DFT results

compound, space group, system, theory, remark, result, experiment
MnGeO₃, "R32, no. 155", -, SevenNet-l3i5 (machine-learned potential), not the ground state, bulk modulus B_0 173 GPa, -
Fe13Ge3, Pm-3m, +1.5% uniaxial strain along [110], PBEsol, -, "near-Fermi-level density of states (DOS, window half-width ≈ 0.4 eV) 0.967 states/eV per atom; near-E_F spin polarization -3.65 %; highest spin magnetic moment among all atomic sites 2.489 μ_B; energy difference ΔE with respect to the unstrained lattice 1.601 meV per atom; longitudinal stress in uniaxial tension (+) or compression (−) 3.108 GPa", -
YRuPO, "P4/nmm, no. 129", -0.5% biaxial strain in the (001) plane, PBEsol, -, atomic volume 15.1 A^3/atom, -
HfN, "P6̄2m, no. 189", +3% biaxial strain in the (0001) plane, r2SCAN, -, atomic volume 13.2 A^3/atom, unstrained HfN (Fm-3m): volume = 11.53 Å³/atom (diffraction)
TlGaF₆, "R3̄, no. 148", +3% biaxial strain in the (0001) plane, optB88-vdW, doubtful, directional harmonic mean hole mass ⟨1/m_h*⟩⁻¹ 3.464 m_e, -
MoCr₄Al, "F4̄3m, no. 216", -, PBEsol, -, formation energy -0.06 eV/atom, -
Rh₂CoAgAl₄, "R3̄m, no. 166", -, PET-OMat-S (machine-learned potential), -, Hill-averaged shear modulus G_H 37.39 GPa; VRH Young's modulus 103.8 GPa; elastic constant C11 251.9 GPa; elastic constant C12 125.8 GPa; elastic constant C13 97.66 GPa; elastic constant C33 243.9 GPa, -
GaBr₂, "Cm, no. 8", -, HSE06, -, computed band gap 3.75 eV, -